PBE+D3(BJ) run on BiVS4 (P2/m), biaxially strained by +1% in the (100) plane (remark: doubtful) finished: largest local magnetic moment (spin contribution) = 0.266 Bohr magnetons
DFT-PBE run on WMoP2I2 (P-6m2) (remark: doubtful: it includes the strain energy of another functional's geometry) finished: ΔH_f = 0.36 eV/atom
PET-OMat-S (machine-learned potential) run on PtPdSn8 (C222), +2% uniaxial strain along [100] finished: mean atomic volume = 25.1 Å³/atom
HSE06@PBE run on Ga5AlP4As2 (P3m1), -1.6% [11-20] uniaxial strain finished: theoretical smallest direct gap = 1.510 eV
SevenNet-l3i5 (machine-learned potential) run on TiTaMo6 (P4/mmm), +3% uniaxial strain along [100], other dimensions held finished: strain energy per atom = 11.96 meV/atom, uniaxial stress (tension positive) = 7.682 GPa
vdW-DF-cx run on 1T-chromium diselenide, +3% (0001) biaxial strain, out-of-plane dimension fixed finished: net magnetic moment μ = 0.75 μB per atom
DFT (LDA) run on half-Heusler lanthanum platinum bismuthide finished: crystallographic density D_x = 11.41 g cm⁻³, mean distance to the closest neighbouring atom = 2.950 Å, unit cell dimension a = 6.812 Å, mean La-site bond distance (CN = 4) = 2.950 Å; vs lab value: a = 6.83 Å
r2SCAN+SOC run on ZnTiIr2 (Fm-3m) finished: mean atomic volume = 14.1 Å³/atom
rev-vdW-DF2 run on TaWN2 (P-6m2) finished: mean atomic volume = 10.4 Å³/atom
PBE+D3(BJ) run on CrVS4 (P2/m), +2% (001) biaxial strain, out-of-plane dimension fixed finished: mean distance to the closest neighbouring atom = 2.335 Å, minimum distance from V to its nearest neighbors = 2.334 Å, distance from vanadium to the furthest atom in its first coordination sphere = 2.355 Å
DFT-PBE run on CdMnTe2 (Cm), +1.5% biaxial strain in the (001) plane, other dimensions held (remark: doubtful) finished: m_h* (harmonic average over directions) = 0.317 m0
DFT-PBE run on RbLuTi2O6 (Amm2) finished: m_h* (harmonic average over directions) = 1.596 m0